rigid-ion Morse (force field) run on GeSiO₄ in Cmmm, under biaxial strain of -1% in the (100) plane finished: average volume per atom = 8.8 Å^3/atom
DFT (PBE) run on monoclinic HfO2 in P21/c finished: computed bandgap = 3.96 eV [lab value: band gap 5.9 eV]